DFT results

| compound | symmetry | case | method | computed minimum direct band gap [eV] | experiment |
|---|---|---|---|---|---|
| CdAt₂ | R3̄m, No. 166 | two-dimensional crystal, layer count 1 | LAK | 2.328 | - |
| Cd5ZnSe6 | P31m | (10-10) surface, 19.1 Å film | r2SCAN | 1.545 | - |
| CaSiN2 | I-42d | (110) surface, 9.2 Å film | HSEsol | 3.925 | bulk CaSiN2 (orthorhombic, Pbca): optical gap 4.16 eV (approximate value, diffuse reflection spectrum) |
| Al₂Si₂P₃Br₃ | P31m, No. 157 | two-dimensional crystal, 3L | HSE06+D3 | 2.847 | - |
| InB₂P₂As(112̄0) surface | P3m1, No. 156 | 7.0 Å thick film | LDA | 0.678 | - |
| cadmium diiodide | R3̄m, No. 166 | two-dimensional crystal, 2L | HSE06+D3 | 3.559 | CdI2 (P63mc): smallest direct gap 3.8 eV (at an unstated temperature, by optical reflectivity, on a single crystal) |
| ordered InSe₀.₅S₀.₅ | P6₃mc, No. 186 | - | r2SCAN+D3(BJ) | 1.036 | - |
| scheelite-type calcium wolframate(101) surface | - | 9.5 Å thick film | PBEsol | 4.240 | - |
| MgCdS2 | R3m | (11-20) surface, 6.1 Å film | HISS | 3.787 | - |
| In₄GaAsSb₄(112̄0) surface | R3m, No. 160 | 6.7 Å thick film | HSEsol | 0.997 | - |
| In2AlSb3 | Imm2 | (010) surface, 13.5 Å film | HSE06 | 1.414 | - |
| BaMgS₂ | - | (001) slab, about 9 Å thick, orientation given in the ordered crystal's axes, with calcium in place of the outermost barium | HISS | 3.636 | - |
| Hf₂PtSe₄Te₂ | Cm, No. 8 | two-dimensional crystal, 2L | r2SCAN+D3(BJ) | 0.508 | - |
| ZrSe2Cl2 | C2/m | sheet, 1 layer | GLLB-SC | 2.694 | - |
| ordered AlP₀.₄As₀.₆(100) surface | C2, No. 5 | 13.3 Å thick film | LDA | 0.638 | - |
| CaScAuTe₃(001) surface | P2₁/m, No. 11 | 9.6 Å thick film | HSE06 | 1.089 | - |
| rhombohedral KO₃I(112̄0) surface | - | 12.3 Å thick film | HSE06@PBE | 4.223 | bulk KO3I (P1): optical gap 4.02 eV (single crystal, 298 K, optical absorption edge) |
| Lu₂Zr₂O₇(010) surface | C2/m, No. 12 | 9.2 Å thick film | HISS | 5.805 | - |
| Sb₂SeTe₂ | C2/m, No. 12 | two-dimensional crystal, layer count 1 | rev-vdW-DF2 | 0.843 | bulk Sb2SeTe2 (alloy, R-3m): band gap 0.24 eV (300 K, infrared transmission) |
| MgCd₂SSe₂(001) surface | Immm, No. 71 | 11.7 Å thick film | HSE06 | 1.085 | - |
| Al2Te3 | Cc | (010) surface, 12.7 Å film | sX-LDA | 1.694 | bulk Al2Te3 (wurtzite, P63mc): optical gap 2.2 eV (300 K) |
| CsAgTeS₃(001) surface | P2₁/c, No. 14 | 4.1 Å thick film | r2SCAN | 0.838 | - |
| YWN₃(001) surface | Cmcm, No. 63 | 12.0 Å thick film | PBEsol | 1.750 | - |
| ordered ZrS₁.₅Se₀.₅ | C2/m, No. 12 | - | HSE06+D3 | 1.589 | - |